Computed values

crystal & space group & measured & method & shear modulus [GPa] & Young's modulus (Y) [GPa] \\
\hline
bismuthinite (Bi2S3) & Pnma & Young's modulus = 41.5 GPa & r2SCAN+rVV10 & 19 & 49 \\
TaCoGe & F-43m & - & DFT-r2SCAN & 115 & 291 \\